DFT results

CaSO₄ (calcium sulfate) (Pmn2₁)
functional: DFT (r2SCAN)
mean atomic volume: 12.8 A^3/atom
observed: CaSO4 (Cmcm): volume = 12.73 Å³/atom (diffraction)

In₂SbAlAs₄ (R3m)
functional: DFT-PBEsol
ΔHf: -0.04 eV atom⁻¹

In₂Ga₂PAs₃ (R3m), (101̄0) in-plane biaxial strain of +1%
functional: Hartree-Fock
calculated lowest direct bandgap: 5.796 eV

Mg₄CdO₅ (I4/m)
functional: DFT-PBEsol
min. optical phonon freq. at Γ (imag. as negative): 164.2 cm⁻¹
relative permittivity εr (electronic contribution, averaged over directions): 3.757
average lattice thermal conductivity at room temperature: 8.729 W/m·K
κL (⊥ c, 300 K): 8.321 W/m·K
c-axis lattice thermal conductivity at room temperature: 9.546 W/m·K
mean phonon thermal conductivity κph at room temperature, excluding phonon-isotope scattering: 8.880 W/m·K

Na₄SiCN₄ (C2/m)
functional: SCAN0
calculated lowest direct bandgap: 3.253 eV

Hg₂SeTe (P3m1), uniaxial [11̄00] strain of +2.25%
functional: BEEF-vdW
mean atomic volume: 35.4 A^3/atom

Sc₂S₂BrI (Pmm2)
functional: HSE06+D3(BJ)
calculated lowest direct bandgap: 2.628 eV
directional harmonic mean hole mass ⟨1/mh*⟩⁻¹: 0.441 m0
Voigt–Reuss–Hill shear modulus: 23.41 GPa
Young's modulus (Voigt–Reuss–Hill average): 55.99 GPa
Voigt-Reuss-Hill Poisson ratio ν_VRH: 0.196

TiVCu2Ge4 (P4mm)
functional: DFT-PBEsol
remark: without LO-TO splitting
top zone-centre optical mode: 281 cm⁻¹

CaInCrF₆ (P312), using the CaInVF₆ cell parameters
functional: SevenNet-l3i5 (machine-learned potential)
remark: without LO-TO splitting
top zone-centre optical mode: 467 cm⁻¹

In₂GaAlO₆ (P6̄m2), (0001) in-plane biaxial strain of +2.4%
functional: DFT-PBEsol
min. optical phonon freq. at Γ (imag. as negative): 88.22 cm⁻¹
average lattice thermal conductivity at room temperature: 13.90 W/m·K
κL (⊥ c, 300 K): 13.92 W/m·K
c-axis lattice thermal conductivity at room temperature: 13.86 W/m·K
mean phonon thermal conductivity κph at room temperature, excluding phonon-isotope scattering: 13.93 W/m·K

SrLaPt₂Sb₂ (P3̄m1)
functional: WC
calculated band gap: 0.00 eV

In3Al2P4Sb (R3m)
functional: DFT (LDA)
DOS within ~0.2 eV of EF: 0.062 states/eV per atom

BaAs₂ (P2₁/m)
functional: hybrid DFT (HSE06)
min. optical phonon freq. at Γ (imag. as negative): 62.34 cm⁻¹

NaAlTe2 (R-3m)
functional: DFT-PBEsol
Voigt–Reuss–Hill shear modulus: 23.63 GPa
Young's modulus (Voigt–Reuss–Hill average): 58.59 GPa
elastic stiffness coefficient c11: 84.28 GPa
elastic stiffness coefficient c12: 24.81 GPa
elastic stiffness coefficient c13: 17.18 GPa

HgTe (mercury telluride) (P4₂/mnm), (001) in-plane biaxial strain of +0.5%
functional: r2SCAN+rVV10
strain-induced change in total energy: 0.258 meV per atom
average in-plane stress (tensile positive): 0.237 GPa

SrCaO₂ (I4₁/amd)
functional: HSE06+BSE
refractive index at λ = 589 nm from the Bethe–Salpeter equation: 1.993